Within SG4, a (100) slab of Cu2Ba2O3 (thickness: approx. 13 Å, indexing: ordered cell, substitution: Pb for outermost Ba) is found to have a calculated energy gap of 0.91 eV.
Within HSE06, the (100) tetragonal Cu2GdGe2 surface in I4/mmm (6.0 Å thin film) is found to have a calculated energy gap of 0.00 eV.
monoclinic Li3Cs2Br5 in C2/m was studied in WC, where its calculated energy gap equals 4.30 eV.
Within SG4, a (010) slab of PdMgF4 (thickness ≈ 13 Å, indexed as {110} in the underlying tetragonal cell) is found to have a calculated energy gap of 0.00 eV.
the (100) tetragonal Ga4Ca surface in I4/mmm (8.6 Å thin film) was studied in BEEF-vdW, where its calculated energy gap equals 0.00 eV.
the (10-11) rhombohedral Nb3N2 surface in R-3c (8.7 Å thin film) was studied in LDA, where its calculated energy gap equals 0.00 eV.
In the lab, bulk Po (β, simple rhombohedral, R-3m) shows a band gap of 0 eV (metallic, no gap). Within PBEsol, the (10-10) surface of Po in R-3m (6.9 Å film) is found to have a calculated energy gap of 0.00 eV.
the (100) tetragonal MnMg3O4 surface in I4/mmm (6.4 Å thin film) was studied in PBEsol (remark: not the ground state), where its calculated energy gap equals 0.00 eV.
Within optPBE-vdW, a (100) slab of Ag2BaGe2 (thickness: approx. 9 Å) is found to have a calculated energy gap of 0.00 eV.
the (100) monoclinic Ni2Co2Ru surface in C2/m (3.6 Å thin film) was studied in HISS, where its calculated energy gap equals 0.00 eV.
A (100) slab of Ga4Ti2La (thickness: approx. 14 Å, indexing: ordered cell, substitution: In for outermost Ga) was studied in PBEsol, where its calculated energy gap equals 0.00 eV.
the (110) tetragonal Al4Ni3Ru2Ti surface in P4mm (4.2 Å thin film) was studied in HSE12s, where its calculated energy gap equals 0.00 eV.
An ultrathin sheet of trigonal GeSeTe in P3m1 (thickness of 4 layers) was studied in HSE06+D3(BJ), where its calculated energy gap equals 0.00 eV.
orthorhombic Ba2SeTe in Pmmn was studied in LDA, where its calculated energy gap equals 1.52 eV.
The (100) surface of Hg5S2Te3 in I-4m2 (6.7 Å film) was studied in PBEsol (remark: doubtful: the cell's symmetry or starting geometry may have kept it from a lower structure), where its calculated energy gap equals 0.26 eV.
Within HSE06, the (10-10) trigonal Co4MoNb surface in P-3m1 (4.0 Å thin film) is found to have a calculated energy gap of 0.00 eV.
Within r2SCAN, the (110) surface of AuZn4Ga in P4/mmm (4.8 Å film) is found to have a calculated energy gap of 0.00 eV.
Within TASK, the (100) orthorhombic SnZnN2 surface in Pna21 (8.8 Å thin film) is found to have a calculated energy gap of 0.46 eV.
Within r2SCAN+SOC, the (110) tetragonal IrCaP surface in I41md (11.7 Å thin film) is found to have a calculated energy gap of 0.00 eV.
rhombohedral PdCoRh2Sc4 in R-3m was studied in HSE06, where its calculated energy gap equals 0.00 eV.
VCr5Pd2 in P-4m2 was studied in HSE06, where its calculated energy gap equals 0.00 eV.
When HfSe2 (P-3m1) is measured, the band gap is 1.13 eV (1T octahedral layered). Within PBE0@PBE, 1T-HfSe2 in P-3m1 is found to have a calculated energy gap of 1.91 eV.
Within HSE06, tetragonal NiFe2As in I-4 is found to have a calculated energy gap of 0.00 eV.
Within HISS, the (100) monoclinic SnAuAs surface in C2 (6.7 Å thin film) is found to have a calculated energy gap of 0.00 eV.